## BeZn₃STe₃ (R3m, no. 160)
HSE06 results
calculated E_g: 2.14 eV

## LiAg₄F₅ (I4/m, no. 87)
HSE06 results
remark: doubtful: this method may have relaxed the cell to another structure than the given one
calculated E_g: 1.79 eV

## Zn₂InHgAl₂ (P4mm, no. 99)
HSEsol+SOC results
calculated E_g: 0.00 eV

## AlB₂N₃ (P3m1, no. 156), uniaxial [11-20] strain of +1%, laterally clamped
AM05 results
calculated E_g: 2.97 eV

## ordered In₀.₈Al₀.₂P (Imm2, no. 44), using the In₄AlAs₅ cell parameters
mBJ results
calculated E_g: 1.29 eV
experiment: In0.8Al0.2P (P63mc): band gap = 1.8 eV (nanostructure, 300 K, broad cathodoluminescence peak assigned to the shell)

## Ga₃In₂N₄Sb (Imm2, no. 44)
HSE12s results
calculated E_g: 0.00 eV

## Ba₂SrH₃O₃Br₃ (R3, no. 146)
HSE06 results
calculated E_g: 5.52 eV

## Zr₂N (R-3m, no. 166)
PBEsol results
calculated E_g: 0.00 eV

## Zn5S4Te (P3m1), -2% uniaxial strain along [1-100]
HSE12s results
calculated E_g: 0.99 eV

## PbSiO₃ (Pm-3m, no. 221), under biaxial strain of -3% in the (001) plane
LC-ωPBE results
calculated E_g: 7.96 eV

## α-Li₃BN₂, at 15 GPa
DD-RSH-CAM results
calculated E_g: 5.93 eV

## VIrSi (F-43m)
MN12-SX results
calculated E_g: 1.56 eV

## CoAlRuCu (I4/mmm, no. 139)
r2SCAN results
calculated E_g: 0.00 eV

## ZnHg₂SSe₂ (Cmc2₁, no. 36)
TM results
remark: doubtful: the gap is so narrow that the bands may be crossed or inverted
calculated E_g: 0.08 eV

## LaPtSbO₆ (P312, no. 149), under biaxial strain of +1.6% in the (0001) plane
HSE12 results
calculated E_g: 4.55 eV

## WP₂ (Cmc2₁, no. 36), under biaxial strain of -1% in the (001) plane
HSE06 results
calculated E_g: 0.00 eV
experiment: unstrained WP2 (Cmc21): band gap = 0 eV (a metal, no gap)

## Hf2GaAl (Fm-3m)
HSE06 results
calculated E_g: 0.00 eV

## TiV₂Ga₄ (I4/mmm, no. 139)
SG4 results
calculated E_g: 0.00 eV

## Ti₃As₄ (Pnma, no. 62)
HSE06 results
calculated E_g: 0.00 eV

## Sr₂AuSb (Fm-3m, no. 225)
PBEsol results
calculated E_g: 0.49 eV

## O3-NaCoO₂
HSE06 results
calculated E_g: 4.05 eV

## ordered Ca₂Se₀.₅S₂.₅ (Cm, no. 8)
r2SCAN results
calculated E_g: 1.86 eV

## RbBaSbCl6 (P312)
LDA results
remark: doubtful: it relaxed to a cell whose proportions differ from the given one's by over 8%
calculated E_g: 3.34 eV

## ZrSnO₄ (Pc, no. 7)
PBEsol results
calculated E_g: 2.99 eV